Q: What does HSE06 give for kesterite Cu2ZnGeS4?
A: The theoretical band gap is 1.91 eV.
In experiments on Cu2ZnGeS4 (I-4), the band gap is 2.25 eV (single crystal, spectroscopic ellipsometry at room temperature).

Task: estimate the r²SCAN result for GeNb2O7 (space group C2, No. 5).
Answer: formation energy -2.52 eV per atom

Q: What does r²SCAN give for Fr4Sn2S5 (space group Cmc2_1, No. 36)?
A: The net magnetic moment is 0.00 μB per atom.

Task: estimate the r²SCAN result for Zr2TlGe2Te2 (space group I4/mmm, No. 139).
Answer: density 7.69 g/cm³, energy above competing phases 15 meV/atom, cohesive energy 4.44 eV/atom and states at Fermi level 0.34 per eV per atom

Q: What does PBE against the same structure give for anticotunnite Na2S (compare: structure)?
A: The energy in PBE above the lower structure in its try's report is 39 meV per atom.

Q: What does r2SCAN+U give for RbMnF3 (space group P6_3/mmc, No. 194)?
A: The density is 4.12 g/cm³.
As measured, RbMnF3 (Pm-3m) has a density of 4.3 g/cm³ (298 K, X-ray density).

Task: estimate the r2SCAN+U result for YbCr(BO3)2 (space group R-3).
Answer: volume 10.0 Å³ per atom

Q: What does r²SCAN give for Y3Zn (space group Pm-3m, No. 221)?
A: The largest atomic moment is 0.23 μB, the magnetisation is 0.10 T, the size of the spin polarisation at Fermi level is 55 % and the lead of parallel spins over the best other order is 7 meV per magnetic atom.

Task: estimate the r2SCAN+U result for La2TiVO6 (space group P21/c).
Answer: formation energy -3.46 eV per atom

Q: What does r²SCAN give for Ti4Fe3Co9 (space group Pm-3m, No. 221)?
A: The formation energy is -0.27 eV per atom.

Task: estimate the r²SCAN result for LaMn2Pt3 (space group Cmmm, No. 65).
Answer: volume 18.5 Å³ per atom

Task: estimate the r²SCAN result for Ni9Ga7 (space group Immm).
Answer: density 9.00 g/cm³, energy above competing phases 54 meV/atom, cohesive energy 4.19 eV/atom and states at Fermi level 0.53 per eV per atom